Calculated properties

SrHgPBr (space group Pmm2, no. 25), uniaxial strain ε = -2% along [010] by PBE+D3(BJ) → atomic volume 28.6 Å^3/atom
GaSb (gallium antimonide), ε$_{biax}$ = +1% in the (001) plane by DFT (LDA) → atomic volume 28.5 Å^3/atom
PbSnSe$_{2}$ (space group R-3m, no. 166) by r²SCAN+rVV10 → atomic volume 27.9 Å^3/atom
Hg$_{4}$ZnTe$_{5}$ (space group I-4m2, no. 119) by PBE+D3 → atomic volume 34.7 Å^3/atom
HfCoPdSi2 (space group I-4m2) by DFT-PBE → atomic volume 14.7 Å^3/atom
Pt7Si4 (space group Imm2), at 2 GPa by optB88-vdW → atomic volume 15.2 Å^3/atom
Sr$_{2}$TiSnO$_{6}$ (space group Fm-3m, no. 225) by DFT-PBE → atomic volume 13.2 Å^3/atom
Sc$_{2}$CoGa$_{8}$ (space group P4/mmm, no. 123) by DFT-PBE → atomic volume 16.8 Å^3/atom
GeSi$_{7}$ (space group R3, no. 146) by DFT (LDA) → atomic volume 17.9 Å^3/atom
LaAu$_{3}$Al$_{7}$ (space group R-3c, no. 167) by DFT-PBE → atomic volume 18.8 Å^3/atom
InSb (indium antimonide), ε$_{biax}$ = -1% in the (111) plane by PBE+D4 → atomic volume 34.8 Å^3/atom; vs experiment: unstrained InSb (F-43m): volume 33.85 Å³/atom (diffraction)
ZnSnN2 (space group R3m), +2% biaxial strain in the (0001) plane by DFT-PBEsol → atomic volume 13.9 Å^3/atom
SrGeCl$_{4}$ (space group P4/nmm, no. 129) by rev-vdW-DF2 → atomic volume 25.1 Å^3/atom
Sr$_{3}$SiSe (space group P3m1, no. 156), external pressure of 2 GPa by PET-OMat-S (machine-learned potential) → atomic volume 32.5 Å^3/atom
AlB2-type scandium diboride (space group P6/mmm, no. 191) by PET-OMAD-S (machine-learned potential) → atomic volume 9.8 Å^3/atom; vs experiment: volume 10.08 Å³/atom (diffraction)
NiFe (space group Imma, no. 74) by SevenNet-0 (machine-learned potential) → atomic volume 11.3 Å^3/atom; vs experiment: NiFe (P4/mmm): volume 11.49 Å³/atom (diffraction)
Cu (copper) (space group I4/mmm, no. 139), external pressure of 9 GPa by DFT-PBEsol → atomic volume 10.8 Å^3/atom; vs experiment: Cu (Fm-3m) at ambient pressure: volume 11.81 Å³/atom (diffraction)
PbVCSn (space group Pmm2, no. 25) by PET-MAD-S 1.6 (machine-learned potential) → atomic volume 23.1 Å^3/atom
LaSH (space group P4/nmm) by SevenNet-0 (machine-learned potential) → atomic volume 18.4 Å^3/atom
Se (selenium) (space group P3$_{1}$21, no. 152), ε$_{biax}$ = -3% in the (0001) plane by PBE+D3(BJ) → atomic volume 23.4 Å^3/atom; vs experiment: unstrained Se (P3121): volume 27.26 Å³/atom (diffraction)
Ti$_{2}$WN$_{3}$ (space group I4/mmm, no. 139) by DFT-PBE → atomic volume 9.8 Å^3/atom
cubic ScPb$_{2}$TaO$_{6}$ (space group Fm-3m, no. 225) by MACE-MPA-0 (machine-learned potential) → atomic volume 13.9 Å^3/atom
TiBiRu$_{2}$O$_{6}$ (space group R3, no. 146), ε$_{biax}$ = +1% in the (11-20) plane by MACE-MPA-0 (machine-learned potential) → atomic volume 11.9 Å^3/atom
LiAg3 (space group P63/mmc) by PET-OMat-S (machine-learned potential) → atomic volume 17.1 Å^3/atom